Computed values

formula, symmetry, case, experiment, theory, remark, result
TiW7, P4/mmm, -, -, r²SCAN, -, DOS within ~0.2 eV of EF 0.364 states/eV per atom
AgInSeTe, R3m, -1.2% (0001) biaxial strain, -, MACE-MPA-0 (machine-learned potential), -, energy difference ΔE with respect to the unstrained lattice 1.876 meV per atom; average in-plane stress (tensile positive) -0.767 GPa
ZrIrPb, P-62m, -, -, PET-MAD-S 1.6 (machine-learned potential), -, Voigt–Reuss–Hill shear modulus 25.00 GPa; aggregate Young's modulus Y (VRH) 71.02 GPa; C11 183.8 GPa; C12 171.1 GPa; C13 119.2 GPa; C33 171.4 GPa
Sc8Fe3RuPd4, I4/mmm, at 12 GPa, -, TM, -, theoretical energy gap 0.0 eV
Ca2CoO3Br, P4/nmm, -, -, r2SCAN+D3(BJ), -, bulk modulus K 61 GPa
BaSnZrTiO6, P4mm, -2.25% (001) biaxial strain, -, r²SCAN, -, theoretical energy gap 1.3 eV
Hf2Sn, I4/mmm, -1.5% (001) biaxial strain, -, HSE, "doubtful: the average over energy may be far from the value at the Fermi level itself, and can even change the other way", DOS within ~0.2 eV of EF 0.280 states/eV per atom
Pt3Al, Pm-3m, "+2% biaxial strain in (111), no Poisson relaxation", -, HSEsol, -, theoretical energy gap 0.0 eV
Sb7AlN4P4, P3m1, -, -, r²SCAN, -, density ρ 4.391 g/cm3; average nearest-neighbor distance 2.316 angstrom; a-axis lattice constant 3.775 angstrom; c-axis length 32.45 angstrom; mean first-shell distance ⟨R⟩ for the Sb site 2.388 angstrom
cubic double perovskite Sr2AlNbO6, -, +1.5% (001) biaxial strain, -, LAK, -, theoretical smallest valence-to-conduction band gap at the same k-point 3.600 eV
Ag3GeTe4, Pmn21, -, -, HSE, -, theoretical energy gap 0.0 eV
RhCo3P, Pm-3m, -, -, PET-OMat-S (machine-learned potential), -, heat of formation 0.4 eV/atom
Ag2Al, Pmmn, -0.5% (001) biaxial strain, -, DFT-LDA, -, volume 16 Å3/atom
NbMn2Te6, C2/m, -1.6% (010) biaxial strain, -, PBEsol+DMFT, -, largest paramagnetic-state d-shell local moment at long times 2.678 μ_B; largest unscreened (instantaneous) d-shell local moment 3.044 μ_B
Y2ScGaN4, Fmmm, -, -, GGA-PBEsol, -, heat of formation -1.4 eV/atom
C14H14Cl2N2OZn, P-1, under 2 GPa, "C14H14Cl2N2OZn (P-1) at ambient pressure: volume = 11.29 Å³/atom (293 K, diffraction)", HSE06+D3(BJ), -, volume 9 Å3/atom
MoBr3, Pm-3m, -, -, GGA-PBEsol, not the ground state, spin polarization P close to the Fermi level 78.16 %
Pb2CSn, Ama2, +1.5% (001) biaxial strain, -, WC, -, DOS within ~0.2 eV of EF 0.335 states/eV per atom
Mg4Zn3O7, R-3m, at 8 GPa, -, LAK, -, directionally averaged hole effective mass (harmonic mean) 1.282 mₑ
Ti3Ir2NiGa2Al, Amm2, -, -, SevenNet-0 (machine-learned potential), -, Voigt–Reuss–Hill shear modulus 29.53 GPa; aggregate Young's modulus Y (VRH) 82.81 GPa; Poisson's ratio from the Hill-averaged bulk and shear moduli 0.402; aggregate compressional wave velocity VP 4.390 km s⁻¹; polycrystalline transverse sound velocity 1.774 km s⁻¹; Debye temperature ΘD from the average sound velocity 243.5 K
C8H12S4, P-1, -, -, DD-RSH-CAM, -, theoretical smallest valence-to-conduction band gap at the same k-point 4.505 eV
SrCa2Pd9, R-3m, -, -, MACE-MPA-0 (machine-learned potential), -, lowest zone-center optical phonon frequency (negative if imaginary) 57.94 cm-1
cubic perovskite SrHfO3, -, -, "a = 4.08 Å (perovskite, cubic perovskite cell); SrHfO3 (perovskite): density = 7.74 g/cm³ (from unit-cell volume)", r²SCAN, -, density ρ 7.536 g/cm3; average nearest-neighbor distance 2.223 angstrom; a-axis lattice constant 4.106 angstrom; average nearest-neighbor distance at the 6-coordinate Hf site 2.053 angstrom
Pd2NiSi4, C2/m, -, -, GGA-PBEsol, doubtful: it relaxed to a cell whose proportions differ from the given one's by over 8%, DOS within ~0.2 eV of EF 0.333 states/eV per atom; Voigt–Reuss–Hill shear modulus 44.47 GPa; aggregate Young's modulus Y (VRH) 122.0 GPa; C11 199.1 GPa; C12 140.8 GPa; C13 115.3 GPa
NaScTe2, R-3m, -, -, r²SCAN, -, directionally averaged hole effective mass (harmonic mean) 0.305 mₑ
CuNi, Pmma, constrained to the CuPt lattice, "Cu0.5Ni0.5 (alloy, Fm-3m): Young's modulus = 200 GPa (film, homogeneous annealed foil, (111) texture, in-plane, microtensile test)", GGA-PBEsol, -, DOS within ~0.2 eV of EF 1.602 states/eV per atom; average electron speed at the Fermi level 1.603 10⁵ m/s; spin polarization P close to the Fermi level -65.03 %; Voigt–Reuss–Hill shear modulus 29.81 GPa; aggregate Young's modulus Y (VRH) 76.15 GPa; maximum local spin moment 0.351 μ_B
BaPt2P, I41/amd, "+4.5% biaxial strain in (110), no Poisson relaxation", -, HSE, -, DOS within ~0.2 eV of EF 0.220 states/eV per atom; energy difference ΔE with respect to the unstrained lattice 65.33 meV per atom; average in-plane stress (tensile positive) 7.972 GPa
TaPt2S4Te2, C2/m, +3% biaxial strain in the (001) plane, -, r²SCAN, -, DOS within ~0.2 eV of EF 0.507 states/eV per atom; energy difference ΔE with respect to the unstrained lattice 17.26 meV per atom; average in-plane stress (tensile positive) 3.921 GPa
Ta2CrZn, P4/mmm, -, -, GGA-PBEsol, -, DOS within ~0.2 eV of EF 0.445 states/eV per atom; average electron speed at the Fermi level 2.854 10⁵ m/s; Voigt–Reuss–Hill shear modulus 68.23 GPa; aggregate Young's modulus Y (VRH) 183.8 GPa; C11 322.1 GPa; C12 145.8 GPa
B4N2PBi, Cm, -, -, vdW-DF-cx, -, DOS within ~0.2 eV of EF 0.260 states/eV per atom
NaClF, I4/mmm, -, -, GGA-PBEsol, -, theoretical energy gap 1.9 eV
BaSrZr2As4O16, C2/m, sheared by +3.6% between the [010] and [001] axes, -, PET-OMat-S (machine-learned potential), -, energy difference ΔE with respect to the unstrained lattice 1.983 meV per atom; tangential stress 1.066 GPa